DFT results

ScN (space group P63/mmc), -0.75% biaxial strain in the (0001) plane; PET-OMat-S (machine-learned potential); volume 13.5 Å³/atom; vs experimental value: unstrained ScN (Fm-3m): volume 10.94 Å³/atom (diffraction)
1T-TiSe$_2$, -2.4% biaxial strain in (0001), no Poisson relaxation; PBE+D3(BJ); density of states within about 0.2 eV of the Fermi level 0.329 states/eV per atom; mean Fermi velocity 4.711 10⁵ m/s; energy relative to the unstrained cell 11.70 meV/atom; mean in-plane stress, positive in tension -3.783 GPa
Tl$_3$AsSe$_3$ (space group R3m), pressurized to 2 GPa; WC; volume 25.9 Å³/atom; vs experimental value: Tl3AsSe3 (R3m) at ambient pressure: volume 28.50 Å³/atom (diffraction)
KCaF$_3$ (space group Pm$\bar{3}$m); PET-OMat-S (machine-learned potential); longitudinal speed of sound in a polycrystal 5.701 km/s; transverse speed of sound in a polycrystal 3.164 km/s; elastic Debye temperature 400.5 K
MgCdZn$_2$O$_4$ (space group Pm); PBE+D3(BJ) (remark: doubtful: it includes the strain energy of another functional's geometry); formation energy -1.59 eV/atom
Ti$_7$V (space group P$\bar{6}$m2), ε$_{biax}$ = +1% in the (0001) plane; GFN1-xTB (tight binding); energy relative to the unstrained cell 3.698 meV/atom; mean in-plane stress, positive in tension 2.602 GPa
In$_3$AlPAs$_3$ (space group Pm); hybrid DFT (HSE06); theoretical smallest direct gap 1.157 eV
La2ZnMo3O10 (space group I-4m2); MACE-MPA-0 (machine-learned potential); elastic constant C44 26.82 GPa; Poisson's ratio (Hill average) 0.333; longitudinal speed of sound in a polycrystal 5.083 km/s; transverse speed of sound in a polycrystal 2.544 km/s; elastic Debye temperature 355.0 K
Sc$_3$AlO$_6$ (space group R3); MACE-MPA-0 (machine-learned potential) (remark: without LO-TO splitting); highest zone-center phonon frequency 642 cm-1
As2AlNP2 (space group P3m1); DFT-PBEsol (remark: without LO-TO splitting); highest zone-center phonon frequency 496 cm-1
Zr2TiMoSi8 (space group P2), -1% uniaxial strain along [100]; PET-OMat-S (machine-learned potential); energy relative to the unstrained cell 1.030 meV/atom; uniaxial stress, positive in tension -2.177 GPa
IrSn$_2$ (space group Fm$\bar{3}$m); DFT (r2SCAN) (remark: without LO-TO splitting); highest zone-center phonon frequency 150 cm-1
Cs$_2$CdPbBr$_6$ (space group Fm$\bar{3}$m), ε$_{biax}$ = +1% in the (001) plane; PBE+D3(BJ); hole mass (harmonic mean over directions) 0.542 m_e; energy relative to the unstrained cell 1.225 meV/atom; mean in-plane stress, positive in tension 0.505 GPa
CsKMgTe$_2$ (space group P$\bar{4}$m2); PBEsol+SOC; hole mass (harmonic mean over directions) 0.993 m_e
fluorite-type SrCl$_2$ (space group Fm$\bar{3}$m); r2SCAN+D3(BJ); static dielectric constant 7.1; vs experimental value: static permittivity 9.19 (298 K)
SrPbSn$_2$O$_6$ (space group Amm2); DFT-PBE; lattice constant a 4.191 Å; lattice constant b 8.203 Å; lattice constant c 8.125 Å; density 7.469 g/cm³; mean distance to the nearest neighbour 2.176 Å